In experiments on WB (β, orthorhombic Bf CrB-type, Cmcm), the Young's modulus is 608 GPa. MoB-type tungsten monoboride was studied in rVV10, where its isotropic shear modulus equals 200 GPa, its isotropic Young's modulus equals 502 GPa, its isotropic Poisson's ratio equals 0.252, its elastic constant C11 equals 549 GPa, its elastic constant C12 equals 233 GPa and its elastic constant C13 equals 231 GPa.
Experimentally, NaF (Fm-3m) has a band gap of 11.9 eV. Within HISS, rock-salt sodium fluoride (using the r²SCAN-relaxed structure) is found to have a calculated band gap of 9.91 eV.
As measured, SrF2 (Fm-3m) has a longitudinal speed of sound of 5.248 km/s (fluorite, 295 K, Hill average of single-crystal constants, ultrasonic pulse), a transverse speed of sound of 2.856 km/s (fluorite, 295 K, Hill average of single-crystal constants, ultrasonic pulse) and a Debye temperature of 380 K. fluorite-type strontium fluoride was studied in r²SCAN, where its longitudinal speed of sound equals 5.36 km/s, its transverse speed of sound equals 2.90 km/s and its Debye temperature equals 381 K.
Gd1 In3 (Pm-3m) was studied in PBE0 (remark: in its own antiferromagnetic order), where its net moment equals 0.00 μB/atom.
Measurements on PtS (P42/mmc) find a band gap of 0.64 eV (thermal gap). cooperite (platinum(II) sulfide) (using the r²SCAN-relaxed structure) was studied in r²SCAN with independent particles and HSE06's gap, where absorption reaches 1 per μm (remark: by direct transitions alone, 0.48 eV above the indirect gap), where its calculated optical gap equals 2.13 eV.
In the lab, CuI (F-43m) shows a zone-centre TO phonon of 128 cm⁻¹ (zinc blende, 190 K, Raman). zinc-blende copper(I) iodide was studied in LAK, where its TO phonon at Γ equals 108 cm⁻¹.
In experiments on LuVO4 (I41/amd), a = 7.024, c = 6.229 Å (single crystal, 296 K, single-crystal XRD). zircon-type LuVO4 (I41/amd) was studied in BLYP, where its lattice constant a equals 7.148 Å and its lattice constant c equals 6.323 Å.
In the lab, CrBr3 (R-3) shows an optical gap of 1.68 eV (4.2 K, optical absorption). CrBr3 (R-3) was studied in MS2, where its calculated band gap equals 2.63 eV.